compound & space group & case & expt. & theory & remark & result \\
\hline
MgCd$_{3}$S$_{4}$ & No. 38 & -1.5% strain applied along the [001] axis & - & GGA-PBE & - & lattice constant a 4.174 Å; lattice constant b 8.339 Å; lattice constant c 11.53 Å; density 4.054 g/cm³; mean distance to the nearest neighbour 2.512 Å; shortest distance from Mg to its first shell of neighbours 2.476 Å \\
Nb$_{3}$Mo$_{3}$PtAl & No. 25 & - & - & PET-OMat-S (machine-learned potential) & without LO-TO splitting & highest zone-center phonon 318 cm-1 \\
W$_{3}$MoSe$_{8}$ & No. 187 & +1% strain applied along the [11$\bar{2}$0] axis & - & LDA+SOC & - & calculated band gap 0.76 eV \\
FePtPdNi & No. 47 & +1.5% equibiaxial strain in (010) & - & EAM (force field) & - & energy relative to the unstrained cell 2.940 meV/atom; mean in-plane stress, positive in tension 2.358 GPa \\
CsCl-type ScRu & - & +1% equibiaxial strain in (111) & - & PET-OMAD-S (machine-learned potential) & - & lowest optical phonon at the zone centre (negative if imaginary) 208.4 cm⁻¹ \\
M'-type YTaO$_{4}$ & - & -0.75% equibiaxial strain in (001) & - & LDA & - & energy relative to the unstrained cell 1.306 meV/atom; mean in-plane stress, positive in tension -2.417 GPa \\
Cd$_{5}$S$_{3}$Se$_{2}$ & No. 8 & -3% equibiaxial strain in (001) & - & r²SCAN & - & hole mass (harmonic mean over directions) 0.306 m_e \\
CuAlCr4S8 & F-43m & +1.5% biaxial strain in the (001) plane & - & GGA-PBE & - & volume 17.9 Å³/atom \\
Mo$_{4}$S$_{5}$Se$_{3}$ & No. 6 & Pm atomic arrangement with 35% mixed pairs & - & PBE+D3(BJ) & - & calculated band gap 0.72 eV \\
A15 V3Ge & Pm-3n & +2% uniaxial strain along [111] & - & AM05 & - & density of states within about 0.2 eV of the Fermi level 1.503 states/eV per atom \\
BaAl$_{2}$TiO$_{6}$ & No. 123 & - & - & r²SCAN & - & volume 10.3 Å³/atom \\
GeO$_{2}$ & No. 119 & - & - & r2SCAN+D3(BJ) & - & hole mass (harmonic mean over directions) 4.870 m_e \\
CuV$_{2}$O$_{6}$ & No. 2 & +1.5% equibiaxial strain in (010) & - & GGA-PBE & - & magnetic moment 0.11 μB/atom \\
MgGaAlSe$_{4}$ & No. 82 & pressure: 2 GPa & - & GGA-PBEsol & - & static dielectric constant 9.1 \\
B1 TaC & - & - & volume = 11.04 Å³/atom (diffraction) & GGA-PBEsol & - & volume 11.0 Å³/atom \\
RuPt$_{2}$Te$_{6}$ & No. 12 & - & - & vdW-DF-C09 & - & volume 24.8 Å³/atom \\
SrCaRu$_{2}$O$_{6}$ & No. 121 & - & - & r2SCAN+rVV10 & doubtful: it includes the strain energy of another functional's geometry & formation energy -2.08 eV/atom \\
Cs4SnS4 & P-43m & +3.6% biaxial strain in the (001) plane, other dimensions held & - & mBJ & - & calculated smallest direct gap 3.400 eV \\
Fe$_{6}$Co & No. 12 & - & - & PET-OMat-S (machine-learned potential) & - & formation energy -0.01 eV/atom \\
Ga2InN3 & P-3m1 & - & - & HSEsol & - & calculated smallest direct gap 1.447 eV \\
YNi$_{2}$B & No. 180 & - & - & GGA-PBE & - & largest spin moment on one atom 0.000 μB \\
Au3Ag2Sn & C2/m & +1.2% biaxial strain in the (001) plane & - & MACE-MPA-0 (machine-learned potential) & - & volume 19.4 Å³/atom \\
Sc$_{7}$InN$_{8}$ & No. 65 & - & - & PET-MAD-S 1.6 (machine-learned potential) & - & shear modulus (Hill average) 151.4 GPa; Young's modulus (Hill average) 360.5 GPa; Poisson's ratio (Hill average) 0.190; longitudinal speed of sound in a polycrystal 8.975 km/s; transverse speed of sound in a polycrystal 5.551 km/s; elastic Debye temperature 809.0 K \\
PbBr$_{2}$ & - & ultrathin sheet & - & LDA & - & calculated smallest direct gap 2.988 eV \\